Calculated properties

r²SCAN+rVV10 run on ThOS(001) surface (P4/nmm) finished: E_vac − E_VBM (slab's XC functional) = 6.56 eV, electron affinity χ at the slab's level of theory = 5.10 eV
r²SCAN+rVV10 run on K6CuBiO2 (Cmmm), (011) surface finished: E_vac − E_VBM (slab's XC functional) = 2.76 eV, electron affinity χ at the slab's level of theory = 1.71 eV
r²SCAN+rVV10 run on HfSnO4 (Cmmm), (010) surface finished: E_vac − E_VBM (slab's XC functional) = 7.88 eV, electron affinity χ at the slab's level of theory = 4.81 eV
r²SCAN+rVV10 run on TiO2(110) surface (I-42d), against: Si finished: E_vac − E_VBM (slab's XC functional) = 7.21 eV, electron affinity χ at the slab's level of theory = 3.32 eV; vs observed: TiO2 (P42/mnm): ionisation energy = 8.2 eV ((110) face); TiO2 (phase not stated): electron affinity = 4.8 eV (single crystal, (110) face, derived from measured work function minus bulk Fermi level depth, UPS and conductivity)
r²SCAN+rVV10 run on AlAsO4(01-12) surface (R32), atoms: as cut finished: E_vac − E_VBM (slab's XC functional) = 8.45 eV, electron affinity χ at the slab's level of theory = 4.46 eV
r²SCAN+rVV10 run on calcite-type GaBO3 (R-3c), (10-14) surface, against: GaAs finished: E_vac − E_VBM (slab's XC functional) = 8.51 eV, electron affinity χ at the slab's level of theory = 3.41 eV
r²SCAN+rVV10 run on β-GaAlO3(100) surface, against: GaAs finished: E_vac − E_VBM (slab's XC functional) = 7.09 eV, electron affinity χ at the slab's level of theory = 3.08 eV
r²SCAN+rVV10 run on Bi2ThO4S(10-14) surface (R-3m), against: water finished: E_vac − E_VBM (slab's XC functional) = 5.50 eV, electron affinity χ at the slab's level of theory = 2.87 eV
r²SCAN+rVV10 run on MgSnO3(11-20) surface (R3c), against: InP finished: E_vac − E_VBM (slab's XC functional) = 8.33 eV, electron affinity χ at the slab's level of theory = 5.12 eV
r²SCAN+rVV10 run on 2H-GaP(10-10) surface, atoms: as cut finished: E_vac − E_VBM (slab's XC functional) = 5.13 eV, electron affinity χ at the slab's level of theory = 3.41 eV; vs observed: GaP (F-43m): ionisation energy = 6.01 eV, electron affinity = 3.8 eV
r²SCAN+rVV10 run on HgCd2Cl6(001) surface (C2/m), against: Si finished: E_vac − E_VBM (slab's XC functional) = 7.98 eV, electron affinity χ at the slab's level of theory = 4.91 eV
r²SCAN+rVV10 run on CdAl2O(BO3)2(01-12) surface (R32) finished: E_vac − E_VBM (slab's XC functional) = 6.48 eV, electron affinity χ at the slab's level of theory = 2.22 eV
r²SCAN+rVV10 run on ThNF(0001) surface (R-3m) finished: E_vac − E_VBM (slab's XC functional) = 4.23 eV, electron affinity χ at the slab's level of theory = 1.68 eV
r²SCAN+rVV10 run on ordered In0.5Ga0.5BO3(10-14) surface (R-3), against: GaAs finished: E_vac − E_VBM (slab's XC functional) = 8.11 eV, electron affinity χ at the slab's level of theory = 3.81 eV
r2SCAN meta-GGA run on ilmenite NaBiO3(0001) surface, against: water finished: E_vac − E_VBM (slab's XC functional) = 6.09 eV, electron affinity χ at the slab's level of theory = 4.37 eV
r2SCAN meta-GGA run on delafossite CuAlO2(0001) surface (R-3m) finished: E_vac − E_VBM (slab's XC functional) = 3.59 eV, electron affinity χ at the slab's level of theory = 1.35 eV